Crystal  Symmetry  System  experimental value  Method  Remark  Result
Cd4Te3Se  P-43m  -  -  DFT (r2SCAN)  -  highest zone-centre vibration of the computed cell 161.3 cm⁻¹; energy of mixing from CdTe and CdSe in the F-43m structure 10.87 meV/atom
MgZnAl4O8  #216  -  -  DFT-PBE  -  density 3.963 g/cm³; mean distance to the nearest neighbour 1.939 Å; lattice constant a 8.172 Å; mean distance from Zn to its 4 nearest neighbours 1.973 Å; mean distance from Mg to its 4 nearest neighbours 1.962 Å
2H-tin(IV) sulfide  #164  under -2.4% of biaxial strain in the (0001) plane  unstrained SnS2 (hexagonal, P-3m1): a = 3.65, c = 5.88 Å  PBE+D3(BJ)  -  lattice constant a 3.579 Å; lattice constant c 5.899 Å
SnGe  #186  (10-10) surface, 3.7 Å film, hydrogen-capped  -  DFT (LDA)  -  ionization potential 4.97 eV
Ga2CS  R3m  neutral H interstitial, 28-atom cell, from the pure elements  -  PBEsol+D3(BJ)  doubtful: it includes the strain energy of another functional's geometry  defect formation energy 0.46 eV
GeSi3  #10  -  -  PBE0@PBE  -  calculated smallest direct gap 1.517 eV
Ge3Si  #156  (11-20) surface, 5.9 Å film, hydrogen-capped  -  DFT-PBE  -  electron affinity 3.07 eV
InGaSb2  P3m1  (11-20) surface, 6.7 Å film  -  DFT-PBEsol  -  surface energy 0.44 J/m²
In (indium metal)  #225  (111) surface, 8.3 Å film  In (tetragonal, I4/mmm): work function = 4.12 eV  DFT (LDA)  -  work function 4.13 eV
WSSe  R3m  sheet, 1 layer  -  DFT (LDA)  doubtful  ionization potential 6.03 eV
TaW  Cmmm  (010) surface, 4.6 Å film  -  DFT-PBE  -  density of states within about 0.2 eV of the Fermi level 1.298 states/eV per atom
rutile (titania)  -  (110) surface, 6.5 Å film  ionisation energy = 8 eV ((110) face)  DFT (LDA)  -  ionization potential 7.83 eV
NiGe  -  (001) film, about 9 Å thick  -  DFT-PBE  doubtful  density of states within about 0.2 eV of the Fermi level 0.480 states/eV per atom
Li2CrO3  Cc  (010) surface, 4.2 Å film  -  DFT (LDA)  -  ionization potential 3.33 eV
211 MAX phase vanadium aluminium carbide  -  neutral Vac_C defect, 32-atom cell  -  vdW-DF-cx  -  density of states within about 0.4 eV of the Fermi level 0.606 states/eV per atom
Ge2TeSe  #160  I_Te defect (site 2 of 2), 1 in 8  -  revPBE  -  substitution energy 0.78 eV
Ni2PtPd3Si3  Amm2  -  -  DFT-PBEsol  -  energy of formation -0.63 eV per atom
GaAl2N2As  #119  -  -  DFT (LDA)  -  lattice constant a 3.375 Å; lattice constant c 14.57 Å; density 4.535 g/cm³; mean distance to the nearest neighbour 2.018 Å; shortest distance between two atoms 1.943 Å
GaAl2BN4  #6  neutral V_B defect, 32-atom cell  -  r2SCAN0  -  calculated widest gap near the Fermi level 3.117 eV; net spin moment of the cell 1 μB; largest spin moment on one atom 0.332 μB
BaSbCl  #9  -  -  hybrid DFT (HSE06)  -  calculated smallest direct gap 1.093 eV
Sn4Ge7Si  #156  neutral Sn_Ge defect (site 1 of 7), 36-atom cell  -  DFT (r2SCAN)  -  density of states within about 0.4 eV of the Fermi level 0.122 states/eV per atom
Fe3PtPd2  #123  (110) surface, 5.8 Å film  -  DFT-PBE  -  surface energy 1.88 J/m²
CdZnO2  P-4m2  -  -  DFT-PBEsol  -  lattice constant a 3.354 Å; lattice constant c 4.894 Å
InGa3B2P6  #5  -  -  DFT (r2SCAN)  doubtful  static permittivity 11.8